Calculated properties

At the PET-MAD-S 1.6 (machine-learned potential) level, Al2NP [Pmn21] ((001) biaxial strain, ε = -2%) shows an energy relative to the unstrained structure of 11.20 meV atom⁻¹ and an average in-plane normal stress (+ tensile, − compressive) of -6.288 GPa.
At the DFT-PBEsol level, ordered MoIn0.5Ga0.5O3 [Pm] (remark: without LO-TO splitting) shows an ω_max(Γ) of 690 cm^-1.
According to DFT (LDA), CuAu-ordered copper indium disulfide [P-4m2] ((100) biaxial strain, ε = +3%) has a volume of 20.9 Å³ per atom. In the lab, unstrained CuInS2 (I-42d) shows a volume of 21.04 Å³/atom (diffraction).
According to DFT-PBEsol, WRh [P4/nmm] has a volume of 14.6 Å³ per atom.
At the DFT-HSE06 level, MgYPt2 [Fm-3m] shows a calculated E_gap of 0.00 eV.
At the LC-ωPBE level, InGa4P5 [Imm2] (on the lattice of InGa4As5) shows a calculated min. direct gap of 5.919 eV.
At the DFT-r2SCAN level, RuCuP [F-43m] (fixed RuPdP cell) shows a lowest zone-center optical phonon frequency (negative if imaginary) of 182.1 cm^-1.
According to r²SCAN-L, rock-salt indium(II) selenide has an electronic DOS in a window of about ±0.2 eV centered on the Fermi energy of 0.523 states/eV per atom and a Fermi-surface average of vF of 7.797 10⁵ m/s.